Simulation summary

Q: What does SCAN give for monoclinic WO3 (P21/c)?
A: The calculated least direct gap is 2.19 eV.
In experiments on WO3 (P21/c), the smallest direct gap is 3.5 eV (direct optical gap, photoelectrochemical).

Task: estimate the PBE0 result for CsGeB3O7 (Pna21, #33) (on the r2SCAN structure).
Answer: calculated least direct gap 7.48 eV
Measurements on it find a band gap of 5.76 eV.

Q: What does r2SCAN+D4 give for wurtzite CdSe (P63mc)?
A: The calculated least direct gap is 1.13 eV.
Measurements on CdSe (P63mc) find a band gap of 1.73 eV (wurtzite, at Γ).

Task: estimate the r2SCAN+U result for Mn3Ta2O8 (I41/a).
Answer: calculated least direct gap 2.93 eV

Q: What does r2SCANh give for monoclinic neodymium phosphate (remark: 4f levels left out)?
A: The calculated least direct gap is 7.34 eV.

Q: What does PBE0 give for Pb2NbO2(SeO3)2Cl (P21, #4)?
A: The calculated least direct gap is 4.56 eV.

Q: What does CAM-B3LYP give for skutterudite CeFe4P12 (on the r2SCAN structure)?
A: The calculated least direct gap is 4.08 eV.
As measured, it has a band gap of 0.15 eV (optical spectroscopy).

Q: What does r2SCAN+D3 give for dysprosium vanadate (I41/amd, #141) (remark: 4f levels left out)?
A: The calculated least direct gap is 3.35 eV.
Experimentally, it has a band gap of 3.65 eV (powder, diffuse reflectance).

Q: What does DD-RSH-CAM with spin-orbit coupling give for zinc-blende CuCl (F-43m) (on the r2SCAN structure)?
A: The calculated least direct gap is 4.15 eV.
When CuCl (F-43m) is measured, the band gap is 3.4 eV.

Task: estimate the r2SCANh result for Ag2Nb(S2)(P2S6) (Pnma, #62).
Answer: calculated least direct gap 2.63 eV

Task: estimate the r2SCAN result for tetragonal cadmium diphosphide.
Answer: calculated least direct gap 1.80 eV
In the lab, it shows a band gap of 2.02 eV (single crystal, 293 K).

Task: estimate the CAM-B3LYP result for cubic SrF2 (Fm-3m) (on the r2SCAN structure).
Answer: calculated least direct gap 12.24 eV

Task: estimate the DD-RSH-CAM with spin-orbit coupling result for tetragonal CsPb2Br5 (I4/mcm) (on the r2SCAN+rVV10 structure).
Answer: calculated least direct gap 4.35 eV

Task: estimate the vdW-DF-cx result for spinel CdSc2S4.
Answer: calculated least direct gap 0.87 eV
In the lab, it shows an optical gap of 2.3 eV (spinel, optical absorption).

Task: estimate the HSEsol result for WCl6 (R-3).
Answer: calculated least direct gap 2.83 eV

Q: What does B3LYP give for YVO4 (I41/amd) (on the r2SCAN structure)?
A: The calculated least direct gap is 4.78 eV.
Experimentally, YVO4 (I41/amd) has a band gap of 3.8 eV (zircon, single crystal, optical absorption and reflectance).